DFT results

RuCoAl2 (space group No. 225); DFT-r2SCAN; V/N 12.4 Å^3/atom
Ir3VO8 (space group No. 65); PET-OMat-S (machine-learned potential); bulk modulus 234 GPa
Mn4InAlB4 (space group No. 65), spins alternating (100) planes; DFT-PBEsol; magnetic moment 0.00 μB/atom
Ti4NbN5 (space group C2/m), +2% biaxial strain in the (010) plane; DFT-r2SCAN; first-shell Ti bond distance (max.) 2.189 Å; strain perpendicular to the (010) plane -1.308 %
CsCl-type MgRh (space group Pm-3m); DFT-PBE; Drude plasma energy ħω_p averaged over directions 6.766 eV; ρ_0λ averaged over transport directions 7.948 10⁻¹⁶ Ω m²
Ca2AsH (space group No. 123); PET-OMAD-S (machine-learned potential); lowest Γ-point phonon frequency excluding acoustic modes (imaginary reported as negative) 55.57 cm-1
PtSn3P2 (space group P1); DFT-r2SCAN; V/N 22.9 Å^3/atom
tetragonal PbTiO3 (space group No. 99), +3% biaxial strain in the (001) plane, other dimensions held; DFT-PBEsol; lowest Γ-point phonon frequency excluding acoustic modes (imaginary reported as negative) 71.69 cm-1; orientationally averaged electronic relative permittivity ε_r,∞ 6.932; isotropically averaged refractive index n(λ → ∞) 2.633; birefringence (n_e − n_o) -0.101 [measured: unstrained PbTiO3 (P4mm): electronic permittivity 6.25, refractive index 2.668 (ceramic, at 633 nm)]
SnO (space group Pmn21), +0.75% shear strain between [001] and [100]; PBE+D3(BJ) (remark: without LO-TO splitting); highest Γ-point phonon frequency 463 cm-1
AsSbSeTe2, sheet; DFT-PBEsol (remark: doubtful); CBM depth below vacuum 4.16 eV
MgZn2O3 (space group No. 119), +0.5% biaxial strain in the (100) plane; DFT-PBE; V/N 12.5 Å^3/atom
In4PAs3 (space group Pc); MACE-MPA-0 (machine-learned potential); shear modulus (VRH average) 22.69 GPa; polycrystalline Young's modulus (Hill) 60.09 GPa; ν_VRH 0.325; Vickers hardness predicted by an empirical model 3.426 GPa; longitudinal acoustic velocity (polycrystalline average) 4.120 km/s; aggregate shear-wave velocity V_S 2.100 km/s
KMgYN2 (space group No. 115), at 3 GPa; HSE06@PBE; calculated VBM–CBM gap 2.28 eV
MnCo6Pt (space group No. 123); DFT-PBEsol; a-axis lattice constant 3.536 Å; lattice parameter c 7.058 Å; ρ 11.36 g/cm3; average nearest-neighbour interatomic distance 2.460 Å; shortest Co–neighbor distance in the first coordination shell 2.446 Å; first-shell Co bond distance (max.) 2.551 Å
Co3Te4 (space group No. 227); DFT-PBE (remark: doubtful); density of states within about 0.4 eV of the Fermi energy 0.655 states/eV per atom; spin polarization ratio near the Fermi energy -10.12 %
Rb3K3Cu2O2 (space group No. 115); DFT-PBE; heat of formation -0.40 eV atom⁻¹
bracewellite (HCrO2); DFT (LDA); calculated VBM–CBM gap 1.13 eV [measured: HCrO2 (phase not stated): optical gap 3.0 eV (n-type inner layer of passive film on Cr, pH 8.5 buffer, photocurrent spectroscopy)]
CaF2 (space group Fm-3m), +1.2% biaxial strain in the (001) plane; rev-vdW-DF2; calculated lowest direct band-gap energy E_dir 7.097 eV [measured: unstrained CaF2 (Fm-3m): smallest direct gap 12.1 eV (far-UV reflectance)]
WMoO6, sheet; DFT-PBE (remark: doubtful); CBM depth below vacuum 6.91 eV
YAl3O6 (space group C2/m); DFT-PBE (remark: doubtful); directionally averaged hole effective mass (harmonic mean) 1.924 m₀
PbSbO3 (space group No. 221); WC; density of states within about 0.2 eV of the Fermi energy 0.149 states/eV per atom
CdHgS2 (space group P3m1), -2% uniaxial strain along [0001]; PET-MAD-S 1.6 (machine-learned potential); lowest Γ-point phonon frequency excluding acoustic modes (imaginary reported as negative) 28.80 cm-1
HgZnPI (space group Pmm2), -2% biaxial strain in the (001) plane; DFT-PBEsol; electron band mass 0.14 m₀
WTi2VO8 (space group No. 21), +1.2% uniaxial strain along [010]; DFT-PBE; calculated VBM–CBM gap 0.00 eV
Ti3Nb2VN6 (space group No. 38); PET-OMat-S (machine-learned potential); bulk modulus 280 GPa
ScGaN2 (space group No. 166); DFT-PBEsol; shear modulus (VRH average) 132.4 GPa; polycrystalline Young's modulus (Hill) 330.3 GPa; single-crystal elastic constant C11 430.7 GPa; single-crystal elastic constant C12 128.8 GPa; single-crystal elastic constant C13 98.18 GPa
TaWMo (space group No. 42), +3% biaxial strain in the (001) plane; DFT-PBE; V/N 17.2 Å^3/atom
Pb2Pd3As (space group No. 166); PET-MAD-S 1.6 (machine-learned potential); shear modulus (VRH average) 14.64 GPa; polycrystalline Young's modulus (Hill) 41.91 GPa; single-crystal elastic constant C11 128.0 GPa; single-crystal elastic constant C12 83.28 GPa; single-crystal elastic constant C13 82.35 GPa; single-crystal elastic constant C33 181.2 GPa
Cs2YAgF6 (space group No. 225), +3% biaxial strain in the (110) plane; PET-MAD-S 1.6 (machine-learned potential); E_strain 5.725 meV atom⁻¹; average in-plane stress (σ_xx + σ_yy)/2 (tensile > 0) 1.472 GPa
Hf3ZrTi4Si8 (space group No. 6); DFT-PBEsol; heat of formation -0.88 eV atom⁻¹
BaCaHf2O6 (space group No. 44); DFT-PBEsol; electron band mass 0.80 m₀
Ta2Fe3Ga (space group No. 194); DFT-PBE; ρ 12.18 g/cm3; average nearest-neighbour interatomic distance 2.528 Å; a-axis lattice constant 4.863 Å; lattice parameter c 7.979 Å; avg. NN distance at the Ta site (16 neighbors) 2.883 Å